PET-OMAD-S (machine-learned potential) gives SbGaS2Te [Imm2, no. 44] (at a pressure of 2 GPa) an average volume per atom of 26.8 Å³/atom.
DFT (PBEsol) predicts that SrCaTi2O6 [P4/mmm, no. 123] has an average volume per atom of 11.6 Å³/atom.
As measured, YSb (Fm-3m) has a volume of 29.28 Å³/atom (diffraction). PET-OMat-S (machine-learned potential) predicts that YSb (yttrium antimonide) [F-43m, no. 216] has an average volume per atom of 42.1 Å³/atom.
SevenNet-l3i5 (machine-learned potential) predicts that CaMgMnO4 [Fmm2, no. 42] has an average volume per atom of 11.4 Å³/atom.
GFN1-xTB (tight binding) gives Ga3Al2P3As2 [Imm2, no. 44] an average volume per atom of 22.3 Å³/atom.
DFT (PBE) predicts that InAlAsBi [R3m, no. 160] has an average volume per atom of 31.3 Å³/atom.
rVV10 predicts that GeScSbS4 [R3m] has an average volume per atom of 23.0 Å³/atom.
DFT (PBEsol) predicts that RhCuAl4 [P4/mmm, no. 123] (at a pressure of 12 GPa) has an average volume per atom of 14.9 Å³/atom.